Computed values

Calculations on D03 Fe3Si with revTPSS yield a single-crystal elastic constant C33 of 326 GPa, a single-crystal elastic constant C44 of 176 GPa and a single-crystal elastic constant C66 of 176 GPa. In the lab, it shows a C44 of 135 GPa (single crystal, 293 K, ultrasonic).
Calculations on huebnerite WMnO4 with revPBE yield an isotropic shear modulus of 37.4 GPa, an isotropic Young's modulus of 100 GPa, a ν_iso of 0.338, a single-crystal elastic constant C11 of 168 GPa, a single-crystal elastic constant C12 of 57.2 GPa and a single-crystal elastic constant C13 of 84.1 GPa.
Calculations on ErSi2 [P6/mmm] with rev-vdW-DF2 yield a volume of 18.5 A^3/atom.
With r2SCAN+rVV10, we obtain for perovskite Ni3MgC a magnetic moment per atom of 0.11 Bohr magnetons per atom.
With CAM-B3LYP, we obtain for Ba3Er2P4S16 [Pbcn] (on the r2SCAN structure) (remark: 4f levels left out) a calculated E_g of 6.34 eV.
Calculations on β-NaBH4 [P4_2/nmc] with DFT (PBEsol) yield a calculated direct gap E_g^dir of 6.06 eV.
Calculations on B2 IrZr with r2SCAN+rVV10 yield a formation energy of -0.83 eV/atom.
Calculations on NaCl-type KI with vdW-DF3-opt2 yield an isotropic shear modulus of 7.01 GPa, an isotropic Young's modulus of 17.9 GPa, a ν_iso of 0.281, a single-crystal elastic constant C11 of 35.4 GPa, a single-crystal elastic constant C12 of 2.7 GPa and a single-crystal elastic constant C13 of 2.7 GPa. As measured, KI (Fm-3m) has a shear modulus of 6.01 GPa (rock salt, single crystal, 298 K, Hill average of single-crystal constants, ultrasonic pulse), a Young's modulus of 14 GPa, a Poisson's ratio of 0.3, a C11 of 27.6 GPa (NaCl structure, single crystal, 298 K, adiabatic, ultrasonic) and a C12 of 4.5 GPa (ultrasonic pulse technique).
With r2SCAN-L, we obtain for rutile-type NiF2 a unit cell dimension a of 4.666 angstrom and a unit-cell parameter c of 3.089 angstrom. Measurements on it find a = 4.651, c = 3.084 Å (tetragonal).
Calculations on Ga3Rh [P4_2/mnm] with r2SCAN+rVV10 yield a unit cell dimension a of 6.468 angstrom and a unit-cell parameter c of 6.532 angstrom. Measurements on it find a = 6.481, c = 6.527 Å (powder XRD).
With B3LYP, we obtain for CaO a volume of 14.1 A^3/atom. In the lab, it shows a volume of 13.94 Å³/atom (298 K, diffraction).
Calculations on galena (PbS) with HSE06+D3 yield a calculated direct gap E_g^dir of 0.64 eV. When PbS (Fm-3m) is measured, the smallest direct gap is 0.41 eV (rocksalt, 300 K).
With DFT (PBE), we obtain for AlB2-type ScB2 a unit cell dimension a of 3.142 angstrom and a unit-cell parameter c of 3.525 angstrom. Measurements on it find a = 3.146, c = 3.518 Å (hexagonal).
With OFR2, we obtain for half-Heusler CoZrSb an isotropic shear modulus of 84.4 GPa, an isotropic Young's modulus of 213 GPa, a ν_iso of 0.260, a single-crystal elastic constant C11 of 291 GPa, a single-crystal elastic constant C12 of 75.6 GPa and a single-crystal elastic constant C13 of 75.6 GPa. When it is measured, the Young's modulus is 201 GPa.
With LAK, we obtain for CsH2PO4 [P2_1/m] a unit cell dimension a of 4.945 angstrom, a cell length b of 6.239 angstrom, a unit-cell parameter c of 7.807 angstrom and a ∠(a, c) of 108.23 deg. As measured, it has a = 7.899, b = 6.325, c = 4.89 Å (200 K, experimental value quoted from Frazer et al., on the paper's own axes).
Calculations on AuGa2 [Fm-3m] with PBE+D3 yield a unit cell dimension a of 6.117 angstrom. In the lab, it shows a = 6.075 Å (fluorite type).